Calculated properties

At the LAK level, delafossite silver gallium oxide (R-3m, no. 166) (under biaxial strain of -3% in the (0001) plane) shows a cell volume per atom of 12 Å^3/atom. In the lab, unstrained AgGaO2 (Pna21) shows a volume of 13.59 Å³/atom (293 K, diffraction).